Simulation summary

revTPSS run on tetragonal ordered In0.5Ga0.25Al0.25P (I-4), +2% (100) biaxial strain finished: cell volume per atom = 23 Å^3/atom
PET-MAD-S 1.6 (machine-learned potential) run on hexagonal KCo2In9 (P6/mmm), at 1 GPa finished: cell volume per atom = 23 Å^3/atom [experiment: KCo2In9 (P6/mmm) at ambient pressure: volume 23.63 Å³/atom (293 K, diffraction)]
DFT (PBEsol) run on rhombohedral TaWMoC3 (R3) finished: cell volume per atom = 11 Å^3/atom
DFT (PBEsol) run on rhombohedral Ta3WMo3 (R3m), -2.25% (0001) biaxial strain finished: cell volume per atom = 16 Å^3/atom
GFN1-xTB (tight binding) run on TiO2(B) finished: cell volume per atom = 11 Å^3/atom [experiment: TiO2 (P42/mnm): volume 10.41 Å³/atom (diffraction)]
MACE-MPA-0 (machine-learned potential) run on parkerite-type Pd3Bi2Se2, +2% (010) biaxial strain finished: cell volume per atom = 23 Å^3/atom
MACE-MPA-0 (machine-learned potential) run on rhombohedral ScAlO3 (R32), at 8 GPa finished: cell volume per atom = 10 Å^3/atom [experiment: ScAlO3 (Pnma) at ambient pressure: volume 9.30 Å³/atom (293 K, diffraction)]
DFT (PBEsol) run on orthorhombic NaZnHCl2 (Pmmm), at 20 GPa finished: cell volume per atom = 13 Å^3/atom
MACE-MPA-0 (machine-learned potential) run on In2GaFeTe6 (P-6m2) finished: cell volume per atom = 31 Å^3/atom
rVV10 run on trigonal SnPBr (P3m1), at 1 GPa finished: cell volume per atom = 27 Å^3/atom
PET-MAD-S 1.6 (machine-learned potential) run on Pt2Pd2GeSi3 (Pm), +1.5% uniaxial strain along [001] finished: cell volume per atom = 15 Å^3/atom
PBE+U run on double perovskite Sr2FeWO6 finished: cell volume per atom = 13 Å^3/atom [experiment: volume 12.57 Å³/atom (diffraction)]
AM05 run on GaAlNAs (Pmm2) finished: cell volume per atom = 16 Å^3/atom
DFT (PBE) run on Sc2GaAlO6 (R3) finished: cell volume per atom = 11 Å^3/atom
DFT (PBEsol) run on cubic MnS2 (Pa-3) finished: cell volume per atom = 13 Å^3/atom
SevenNet-0 (machine-learned potential) run on tetragonal SnGe2O3 (P4/mmm) (remark: doubtful: it relaxed to a cell whose proportions differ from the given one's by over 8%) finished: cell volume per atom = 14 Å^3/atom